Calculated properties

When Fe3ZnN (R-3m) is calculated with r2SCAN (remark: the magnetic order is undecided), the magnetization M is 0.00 Bohr magnetons per atom. In experiments on Fe3ZnN (Pm-3m), the saturation moment per atom is 0.9576 μB (5 K, magnetometry).

We ran r2SCAN on K2IrF6 (P-3m1) and found that its magnetization M is 0.00 Bohr magnetons per atom.

We ran r²SCAN+U on NiTiO3 (C2) and found that its magnetization M is 0.00 Bohr magnetons per atom. When NiTiO3 (R-3) is measured, the saturation moment per atom is 0.446 μB (in a saturating field, 1.5 K, pulsed-field magnetisation).

We ran r2SCAN on NbFe6Ga6 (P6/mmm) and found that its magnetization M is 0.00 Bohr magnetons per atom.